DFT results

Formula & Space group & System & Method & Remark & Result & experiment \\
\hline
thallium iron oxide (TlFeO3) & #167 & -1% biaxial strain parallel to (10-10) & revTPSS & - & DOS near E_F (about ±0.2 eV) 0.436 states/eV per atom; DOS spin polarization near E_F -44.80 %; largest local magnetic moment (spin contribution) 2.846 Bohr magnetons & - \\
yttrium scandium gallium nitride (YScGa4N6) & #8 & +2.4% biaxial strain parallel to (001) & DFT-PBE & - & calculated E_g (direct) 2.235 eV & - \\
Cs2PdI2F4 & C2/m & - & DFT-PBE & - & a 10.87 angstrom; b-axis lattice constant 7.371 angstrom; lattice constant c 8.819 angstrom; crystal density 4.078 g/cm³; mean nearest-neighbour (NN) spacing 2.405 angstrom; lattice angle β of the conventional cell 126.0 deg & - \\
CdGeN2 & R3m & at 12 GPa & PBE+D3(BJ) & doubtful & DOS near E_F (about ±0.2 eV) 0.086 states/eV per atom & - \\
lithium iron hafnium fluoride (Li2FeHfF8) & #82 & - & DFT-r2SCAN & - & net magnetic moment μ 0.33 μ_B/atom & - \\
Si6Ge3CSn2 & #8 & -2.25% biaxial strain parallel to (001) & PET-MAD-S 1.6 (machine-learned potential) & - & average volume per atom 20.4 Å3/atom & - \\
Sc-Hf-Cu compound ScHfCu2 & #123 & - & MACE-MPA-0 (machine-learned potential) & - & lowest zone-center optical phonon frequency (negative if imaginary) 95.03 cm^-1 & - \\
ordered Ba0.5Ca0.5F2 & #123 & +1% biaxial strain parallel to (001) & DFT-r2SCAN & - & E_strain 0.827 meV/atom; average in-plane normal stress (+ tensile, − compressive) 1.206 GPa & - \\
magnesium titanium chloride (MgTiCl3) & #63 & - & DFT-PBEsol & - & largest local magnetic moment (spin contribution) 1.795 Bohr magnetons & - \\
NaNbO3 (sodium niobate) & #160 & - & DFT-PBEsol & - & calculated E_g (direct) 3.399 eV & NaNbO3 (Pbcm): smallest direct gap = 4.45 eV (295 K, spectroscopic ellipsometry) \\
ordered HfS1.75Se0.25 & #156 & -1.5% biaxial strain parallel to (0001) & DFT (LDA) & - & hole effective mass (harmonic mean over directions) 0.305 m_e & - \\
1T-HfSe2 & P-3m1 & - & PBE+rVV10L & - & average volume per atom 25.4 Å3/atom & - \\